wurtzite CdS (space group P63mc) by HSE06 -> cell volume per atom 25.5 Å^3/atom [experiment: volume 25.12 Å³/atom (diffraction)]
SnTe2 (space group I4/mcm) by r²SCAN+rVV10 -> cell volume per atom 31.4 Å^3/atom
C4DyNd (space group C2/m) by r2SCAN -> cell volume per atom 14.8 Å^3/atom
BiRbS2 (space group R-3m) by r²SCAN+rVV10 -> cell volume per atom 28.3 Å^3/atom